Computed values

Task: estimate the Hartree-Fock result for GeSi5 (P3m1, No. 156) ((0001) biaxial strain, ε = -1.5%).
Answer: calculated smallest direct gap 7.999 eV

Task: estimate the HSE06 result for PbMg2ZnSe4 (Pm).
Answer: calculated smallest direct gap 2.325 eV

Task: estimate the PBE0 result for inverse spinel O4SnZn2 (Imma, No. 74).
Answer: calculated smallest direct gap 3.532 eV

Task: estimate the BEEF-vdW result for BaCa3CdTe5 (Cm) (on the lattice of BaSrCa3Te5).
Answer: calculated smallest direct gap 1.275 eV

Task: estimate the LDA result for K2Na2O4Pb (C2/m, No. 12).
Answer: calculated smallest direct gap 1.028 eV

Q: What does PBEsol give for CaHe2SnF6 (Fm-3m)?
A: The calculated smallest direct gap is 5.881 eV.

Q: What does PBEsol give for ordered Ga0.5Al0.5N (P3m1, No. 156) (pressure: 6 GPa)?
A: The calculated smallest direct gap is 3.049 eV.

Experiment gives unstrained SiO2 (P42/mnm) an optical gap of 8.75 eV (single crystal, 290 K, optical absorption threshold).
Task: estimate the mBJ result for orthorhombic tridymite (SiO2) (C2221) (-1% uniaxial strain along [001]).
Answer: calculated smallest direct gap 9.070 eV

Task: estimate the HSE06 result for ordered Zn0.4Cd0.6Se0.4Te0.6 (Imm2, No. 44) (pressure: 2 GPa).
Answer: calculated smallest direct gap 1.595 eV

Q: What does HSE06+D3(BJ) give for ordered WS1.25Se0.75 (P3m1, No. 156) (pressure: 1 GPa)?
A: The calculated smallest direct gap is 1.305 eV.

Q: What does HSE06 give for AsBeK2PRb2 (R3m, No. 160) (-2% uniaxial strain parallel to [11-20])?
A: The calculated smallest direct gap is 1.590 eV.

Q: What does PBEsol give for CdK2Se4Si (I-4, No. 82)?
A: The calculated smallest direct gap is 1.992 eV.